crystal  symmetry  case  theory  remark  result  experiment
Ca$_{2}$TiPd$_{3}$Sb$_{4}$  P$\bar{4}$m2  neutral Sb on the Pd site (Sb$_{\mathrm{Pd}}$) (4-fold site), 30-atom host supercell, chemical potentials taken from the elemental phases  PET-OMat-S (machine-learned potential)  -  ΔE$_{f}$ 1.9 eV  -
Bi$_{3}$TeSe$_{3}$(010) surface  P2$_{1}$/m  thickness t = 8.1 Å  PBEsol  -  IP 4.8 eV  -
Cu2CdGeTe4  I-42m  Mg substituting for Cd, 1 in 4  HSE06  doubtful: it includes the strain energy of another functional's geometry  energy of substitution -0.8 eV  -
ordered Ba$_{0.5}$Ca$_{0.5}$Au  Fm$\bar{3}$m  -  PBEsol  -  lowest optical-branch frequency at the BZ center (negative for an imaginary mode) 41.52 cm^-1  -
VWCr$_{2}$  P4/mmm  Ta at the W position (Ta$_{\mathrm{W}}$), 1/8 substitution  optB86b-vdW  -  mean density of states in a window of roughly ±0.4 eV centred on E$_{F}$ 0.665 states/eV per atom  -
K2NiF4-type Ca$_{2}$SiO$_{4}$  I4/mmm  W at the Si position (W$_{\mathrm{Si}}$), 1/5 substitution  r2SCAN+rVV10  -  total spin moment per cell 2 Bohr magnetons; maximum spin magnetic moment on a single atom 0.981 Bohr magnetons  -
CoCu$_{2}$  I4/mmm  Fe at the Cu position (Fe$_{\mathrm{Cu}}$), x_Fe = 5.56%  PBEsol  -  mean density of states in a window of roughly ±0.4 eV centred on E$_{F}$ 0.860 states/eV per atom; spin polarisation near the Fermi level -59.88 %; total spin moment per cell 16.5 Bohr magnetons; maximum spin magnetic moment on a single atom 2.544 Bohr magnetons  -
Sc$_{3}$Ru$_{2}$NiSn$_{3}$  -  slab model of the (10$\bar{1}$0) surface, ≈13-Å-thick layer with the outermost Sc substituted by Lu, indices in the ordered crystal's lattice basis  HISS+SOC  -  mean density of states in a window of roughly ±0.2 eV centred on E$_{F}$ 0.608 states/eV per atom  -
rutile-type IrO$_{2}$  -  Nb at the Ir position (Nb$_{\mathrm{Ir}}$), 1/8 substitution  PBEsol  -  mean density of states in a window of roughly ±0.4 eV centred on E$_{F}$ 0.413 states/eV per atom  -
WMoRuIr  Pmmm  neutral Ir vacancy defect (Vac$_{\mathrm{Ir}}$), 32-atom host supercell, chemical potentials taken from the elemental phases  r2SCAN+SOC  doubtful: it includes the strain energy of another functional's geometry  ΔE$_{f}$ 3.8 eV  -
La$_{2}$NiGaSi$_{2}$(100) surface  Imm2  thickness t = 4.1 Å  HSE06  doubtful: it includes the strain energy of another functional's geometry  specific surface energy 1.3 J/m2  -
Ti$_{3}$Ag$_{2}$  I4/mmm  Pb at the Ag position (Pb$_{\mathrm{Ag}}$), 1/18 substitution  PET-OMAD-S (machine-learned potential)  -  energy of substitution 0.2 eV  -
Ba3Au2Ge4  C2/m  (110) surface, 8.3 Å film  PBEsol  -  work function 3.2 eV  -
ZnO  Pnma  -  r2SCAN  -  volume per atom 12 A^3/atom  ZnO (P63mc): volume 11.80 Å³/atom (diffraction)
Sn$_{6}$Se$_{11}$S  Cm  -  r2SCAN+D3(BJ)  -  formation energy per atom -0.4 eV atom⁻¹  -
Heusler MnCo$_{2}$Si  -  Ga at the Si position (Ga$_{\mathrm{Si}}$), 1/8 substitution  PBEsol  -  mean density of states in a window of roughly ±0.4 eV centred on E$_{F}$ 0.391 states/eV per atom; spin polarisation near the Fermi level 66.80 %; total spin moment per cell 39 Bohr magnetons; maximum spin magnetic moment on a single atom 2.924 Bohr magnetons  -
InGa$_{2}$Te$_{4}$  I$\bar{4}$2m  -  PBEsol  -  mean density of states in a window of roughly ±0.2 eV centred on E$_{F}$ 0.507 states/eV per atom  -
Mg$_{2}$PbSnSe$_{4}$  Pmm2  -  SOGGA11  -  calculated largest energy gap near the Fermi level 0.333 eV; calculated E$_{LUMO}$ − E$_{HOMO}$ 0.333 eV  -
SrMg$_{2}$In$_{6}$  Immm  -  r2SCAN+SOC  -  mean density of states in a window of roughly ±0.2 eV centred on E$_{F}$ 0.324 states/eV per atom  -
Ti$_{2}$CoNi$_{3}$Al$_{10}$  Amm2  -  HSE12s  -  calculated VBM–CBM gap 0.0 eV  -
SrIn2Ge2O8  P-3  -  MACE-MPA-0 (machine-learned potential)  -  volume per atom 18 A^3/atom  -
CsNiC$_{2}$N$_{2}$Cl  I4/mmm  neutral interstitial Ni (Ni$_{\mathrm{i}}$), 28-atom host supercell, chemical potentials taken from the elemental phases  PBEsol  -  ΔE$_{f}$ 1.6 eV  -
ZnGa2SnN4  Pmm2  V substituting for Sn, 1 in 4  r2SCAN+rVV10  -  calculated largest energy gap near the Fermi level 0.219 eV; calculated E$_{LUMO}$ − E$_{HOMO}$ 0.165 eV  -
Pd$_{8}$Te(100) surface  I4/mmm  thickness t = 8.3 Å  r2SCAN  -  mean NN distance 2.689 Å; geometric slab thickness excluding atomic radii 6.810 Å; minimum distance between any two atoms 2.674 Å  -
Bi2O2S  C2/c  Pb substituting for Bi, 1 in 16  sX-LDA  -  calculated largest energy gap near the Fermi level 1.287 eV; maximum spin magnetic moment on a single atom 0.227 Bohr magnetons  -
CsKO  C2/m  -  MACE-MPA-0 (machine-learned potential)  -  volume per atom 37 A^3/atom  -
NaO4I  C2/c  (001) surface, 11.7 Å film  PBEsol+D3(BJ)  -  electron affinity χ 5.8 eV  -
TiNi$_{2}$Al$_{5}$  -  slab model of the (100) surface, ≈8-Å-thick layer with the outermost Al substituted by Pt, indices in the ordered crystal's lattice basis  HSE06  -  calculated VBM–CBM gap 0.0 eV  -
Mn$_{6}$Al$_{2}$GaB$_{6}$  C2/m  -  PBEsol  -  magnetization M 0.1 μB per atom  -
rock salt PbSe  -  Pd at the Pb position (Pd$_{\mathrm{Pb}}$), 1/16 substitution  r2SCAN+rVV10  doubtful: the moment doesn't fit the electron count, so bands are partly filled on this k-mesh  total spin moment per cell 1.25 Bohr magnetons; maximum spin magnetic moment on a single atom 0.682 Bohr magnetons  -
V3W5  P4/mmm  (110) surface, 10.9 Å film  GAM  -  mean density of states in a window of roughly ±0.2 eV centred on E$_{F}$ 0.725 states/eV per atom  -
SiO$_{2}$  Ibam  Ge at the Si position (Ge$_{\mathrm{Si}}$) (site 1 of 2), 1/18 substitution  B1WC  -  calculated largest energy gap near the Fermi level 7.172 eV; calculated E$_{LUMO}$ − E$_{HOMO}$ 7.172 eV  undoped SiO2 (amorphous, fused silica): band gap 9.0 eV (298 K)